DFT results

Crystal, Space group, Case, Theory, Result, measured
AsS2, P21, -, G₀W₀@r²SCAN (with r²SCAN's spin-orbit coupling added), calculated least direct gap by G0W0 with spin-orbit coupling 2.36 eV; calculated excess of the least direct gap over the band gap by G0W0 with spin-orbit coupling 0.00 eV, -
La2Mn2O3Se2, I4/mmm, -, r²SCAN with spin-orbit coupling in second variation, orbital moment of the most magnetic atom in r2SCAN 0.000 μB, -
Nb2GaC MAX phase, -, -, r²SCAN, density 7.69 g/cm³; energy above competing phases -16 meV/atom; cohesive energy 6.43 eV/atom; states at Fermi level 0.43 per eV per atom, density = 7.73 g/cm³
AlSiCN, Pmc21, -, r²SCAN, bulk modulus 216 GPa, -
YNi4B, P6/mmm, -, r²SCAN, calculated band gap 0.00 eV, "band gap = 0 eV (a metal, no gap)"
IrSn2, Fm-3m, -, r²SCAN, net moment 0.00 μB per atom, -
Fe5Ga2Si, C2/m, -, r²SCAN, shear modulus 46 GPa; Young's modulus 125 GPa, -
HfNb2B4, Immm, -, r²SCAN, net moment 0.00 μB per atom, -
ordered AuI1.5Br0.5, P-1, -, r²SCAN+rVV10, bulk modulus 14 GPa, -
Fe9Ga7O24, P1, -, r²SCAN, shear modulus 75 GPa; Young's modulus 198 GPa, -
MnCo5Ga2, P4/mmm, -, r²SCAN, volume 11.5 Å³ per atom, -
NaAg4F5, I4/m, -, HSE, calculated least direct gap 1.79 eV, -
Mn2Al, I4/mmm, -, "r²SCAN+DMFT at 600 K with a fixed double counting, paramagnetic", paramagnet's gap by DMFT 0.0 eV, -
KCu2AsS3, P-1, -, HSE, energy of formation -0.57 eV per atom, -
pseudowollastonite-type SrSiO3, -, (10-1) surface, r²SCAN, surface energy 0.73 J/m², -
LuCoGe, Pnma, -, "PBEsol+DMFT at 600 K with a fixed double counting, paramagnetic", "paramagnet's gap by DMFT 0.0 eV; mass enhancement by DMFT 1.32; electronic heat capacity coefficient γ by DMFT, per formula unit 5.3 mJ/(mol K²); largest instantaneous local moment along one axis by DMFT 1.44 μB; paramagnet's largest lasting local moment along one axis by DMFT 0.20 μB", -
Mn2FeSi, F-43m, -, r²SCAN, volume 11.3 Å³ per atom, -
PbVO3, P4mm, -, spin-polarised G₀W₀@HSE06, margin from the conduction edge up to the lowest empty d level by G0W0 from HSE06 0.00 eV, -
FeNi3Al2, P-3m1, -, r²SCAN, largest atomic moment 3.06 μB; magnetisation 0.00 T; size of the spin polarisation at Fermi level 0.00 %; lead of parallel spins over the best other order -43 meV per magnetic atom, -
Fe5Ge2, R-3m, -, r²SCAN, volume 12.4 Å³ per atom, -
K2NaAlO3, P-1, -, r²SCAN, volume 15.3 Å³ per atom, -
Cd3In2S6, R3, -, r²SCAN+rVV10, bulk modulus 37 GPa, -
Mg3In, P63/mmc, -, r²SCAN, bulk modulus 44 GPa, -
Tb2C2Te, C2/c, -, r²SCAN, density 7.67 g/cm³; energy above competing phases -41 meV/atom; states at Fermi level 0.20 per eV per atom, -